{"formula": "rhombohedral BeCd4Te5", "sg": "R3m, #160", "case": "+1% uniaxial strain along [0001]", "xc": "DFT-HSE06", "computed bandgap [eV]": 1.68}
{"formula": "rhombohedral In2ScRbCl6", "sg": "R3, #146", "xc": "DFT-HSE06", "remark": "doubtful", "electron effective mass [mₑ]": 2.46}
{"formula": "rhombohedral ordered Cd0.25Hg0.75Te", "sg": "R3m, #160", "case": "at 2 GPa", "xc": "GAM", "remark": "without LO-TO splitting", "highest phonon wavenumber at q = 0 (without LO–TO splitting) [cm^-1]": 138}
{"formula": "L12 Ni3Fe", "sg": "Pm-3m", "case": "-1.2% biaxial strain in the (001) plane", "xc": "optB88-vdW", "average DOS within approximately ±0.2 eV of the Fermi level [states/eV per atom]": 0.809, "avg. Fermi velocity vF [10⁵ m/s]": 2.693, "spin polarisation of the electronic states near the Fermi level [%]": -62.60, "largest on-site spin moment [μB]": 2.823, "elastic strain energy [meV per atom]": 2.770, "mean in-plane stress σ∥ (positive = tensile) [GPa]": -3.413, "observed": "unstrained Ni3Fe (Pm-3m): ordered moment = 2.75 μB (for Fe, neutron diffraction)"}